Simulation summary

1. Ti2BaO5 (Cmcm, No. 63), gap: HSE06, wavelength: 589, thickness: 500: r²SCAN with independent particles and HSE06's gap, where absorption reaches 1 per μm (remark: by direct transitions alone, 0.33 eV above the indirect gap) photon energy at α = 1 × 10⁴ cm⁻¹ 4.00 eV
2. Fe3Mn (Pm-3m, No. 221): r2SCAN meta-GGA shear modulus μ 86 GPa, Young's modulus 219 GPa
3. Ag6VF12 (R-3): r²SCAN, with independent particles 248 nm k value of the film 0.47, thin-film refractive index (n) at λ = 248 nm 1.67
4. π-GdBO3(010) (C2/c, No. 15): r2SCAN meta-GGA surface energy σ 0.86 J/m^2
5. half-Heusler SnNiTi (F-43m, No. 216), temperature: 300, grain: 20: DFT (PBEsol) maximum directional κ_lat at T = 300 K from the phonon BTE with PBEsol force constants 17.33 W/m·K, average κL at 300 K without isotope scattering (PBEsol, phonon BTE) 18.24 W/m·K, τ_4ph⁻¹/τ_tot⁻¹ of heat-carrying modes (300 K, BTE, PBEsol) 3.6 %, phonon mean free path at 50% cumulative lattice thermal conductivity at 300 K (BTE, PBEsol) 96.6 nm, a-axis lattice thermal conductivity at 300 K (BTE, PBEsol) 17.33 W/m·K, PBEsol phonon thermal conductivity in the b direction at 300 K from Boltzmann transport theory 17.33 W/m·K [lab value: thermal conductivity = 9.3 W/(m K) (half-Heusler, 298 K)]
6. CsErSe2 (R-3m): HSEsol (remark: 4f levels left out) computed minimum direct band gap 3.33 eV, computed band gap including spin-orbit coupling 2.30 eV
7. D022 Al3Nb: r2SCAN meta-GGA D_calc 4.58 g/cm^3, cohesive energy Ec 4.78 eV/atom, DOS(EF) 0.132 per eV per atom [lab value: Al3Nb (DO22, I4/mmm): density = 4.5 g/cm³ (approximate)]
8. TiGeSi (Fdd2, No. 43): r2SCAN meta-GGA shear modulus μ 107 GPa, Young's modulus 254 GPa
9. baddeleyite-type NbON: r²SCAN+rVV10 V/N 10.7 Å³ per atom [lab value: volume = 10.65 Å³/atom (diffraction)]
10. Nb3S2 (I4/mmm, No. 139): r²SCAN+rVV10, at 300 K with vibrations r2SCAN volume at 300 K including vibrational effects 17.33 Å³ per atom
11. InSc2S (P63/mmc, No. 194): r2SCAN meta-GGA current spin polarisation (positive for majority spin) 0.00 %, ωp,min over all directions 2.27 eV, highest Drude plasma frequency along any direction 3.75 eV, resistivity–MFP product 19.6 10⁻¹⁶ Ω m², best-axis resistivity scaling figure of merit ρ0 × λ 16.0 10⁻¹⁶ Ω m², resistivity scaling figure of merit ρ0 × λ (worst axis) 35.5 10⁻¹⁶ Ω m²
12. V2AgO6 (P-1, No. 2): r2SCAN meta-GGA D_calc 4.87 g/cm^3, energy relative to competing phases 17 meV per atom, cohesive energy Ec 5.24 eV/atom
13. orthorhombic GaFeO3(112) (Pna21, No. 33): r²SCAN+U surface energy σ 1.40 J/m^2
14. Zn4Zr5 (I4/mmm, No. 139): r2SCAN meta-GGA E_form -0.28 eV/atom
15. Ti7TaN8 (Fm-3m): r2SCAN meta-GGA V/N 9.6 Å³ per atom
16. Tl2HgO (R3m, No. 160), element: Hg: a learned potential, harmonic, on a structure that the potential relaxed and DFT didn't lowest Γ-point optical phonon frequency from a machine-learned potential (negative if imaginary) 20 cm^-1, ML-potential frequency of the top Gamma-point phonon excluding the LO shift 306 cm^-1, lowest vibrational wavenumber among modes that double the unit cell (machine-learned force field, negative when imaginary) 13 cm^-1, imaginary soft-mode frequency from an ML potential (most negative value, 0 if none) 0 cm^-1, MLIP maximum phonon frequency 392 cm^-1, average phonon frequency from a machine-learning interatomic potential 92 cm^-1